Calculations on ordered Ge0.0625Si0.9375 [P-1, triclinic] with HSE06 yield a theoretical fundamental gap including spin–orbit effects of 1.10 eV.

Calculations on SrPd2Sb2 [P21/m, monoclinic] with HSE06 yield a theoretical fundamental gap including spin–orbit effects of 0.00 eV. In experiments on SrPd2Sb2 (I4/mmm), the band gap is 0 eV (a metal, no gap).

Calculations on Hf2AlSi3 [Amm2, orthorhombic] with r2SCAN yield a theoretical fundamental gap including spin–orbit effects of 0.00 eV.

Calculations on Pd3Au3Al2 [P-62m, hexagonal] with r2SCAN yield a theoretical fundamental gap including spin–orbit effects of 0.00 eV.

With HSE06, we obtain for Pd2TeO6 [P42/mnm, tetragonal] a theoretical fundamental gap including spin–orbit effects of 0.00 eV.

With r2SCAN+rVV10, we obtain for Sr8Bi5As [I-4, tetragonal] a theoretical fundamental gap including spin–orbit effects of 0.00 eV.

With r2SCAN, we obtain for Sr3Au2Sn7 [P2/m] a theoretical fundamental gap including spin–orbit effects of 0.00 eV.

Calculations on LiYPt2Ga2 [P-3m1] with r2SCAN yield a theoretical fundamental gap including spin–orbit effects of 0.00 eV.

Calculations on TiPdAuIn [F-43m, cubic] with r2SCAN yield a theoretical fundamental gap including spin–orbit effects of 0.00 eV.

With r2SCAN, we obtain for TiTaNiPd [P4mm] a theoretical fundamental gap including spin–orbit effects of 0.00 eV.

With r2SCAN, we obtain for Co7Ir3 [C2/m] a theoretical fundamental gap including spin–orbit effects of 0.00 eV.

With r2SCAN, we obtain for Y3Ir2In4 [P-6] a theoretical fundamental gap including spin–orbit effects of 0.00 eV.

With r2SCAN, we obtain for La3Pt2Al4 [C2/m, monoclinic] a theoretical fundamental gap including spin–orbit effects of 0.00 eV.

Calculations on LaPt2Sb [Pnma, orthorhombic] with HSE06 yield a theoretical fundamental gap including spin–orbit effects of 0.00 eV.

With r2SCAN+rVV10, we obtain for CsInPuSe3 [P21/m, monoclinic] a theoretical fundamental gap including spin–orbit effects of 0.00 eV.

With HSE06, we obtain for CaMn2Cm2Ti2O12 [P1] a theoretical fundamental gap including spin–orbit effects of 2.55 eV.

Calculations on Ta6Mo5Fe [Immm] with r2SCAN yield a theoretical fundamental gap including spin–orbit effects of 0.00 eV.

Calculations on Ni2PtNpO8 [Cmmm] with r2SCAN+U yield a theoretical fundamental gap including spin–orbit effects of 0.00 eV.

Calculations on MnIrO4 [Pnc2] with r2SCAN+U yield a theoretical fundamental gap including spin–orbit effects of 0.00 eV.

Calculations on Tl3Cu2MnBr9 [P-3m1, trigonal] with r2SCAN+U+rVV10 yield a theoretical fundamental gap including spin–orbit effects of 0.00 eV.

With r2SCAN, we obtain for Mn2Au3 [I4/mmm, tetragonal] a theoretical fundamental gap including spin–orbit effects of 0.00 eV.

With r2SCAN+rVV10, we obtain for La4ThP5 [I4/m, tetragonal] a theoretical fundamental gap including spin–orbit effects of 0.00 eV.

With r2SCAN, we obtain for Hf2AuN [Cmcm] a theoretical fundamental gap including spin–orbit effects of 0.00 eV.

Calculations on ScMgAuAl [F-43m, cubic] with r2SCAN yield a theoretical fundamental gap including spin–orbit effects of 0.00 eV.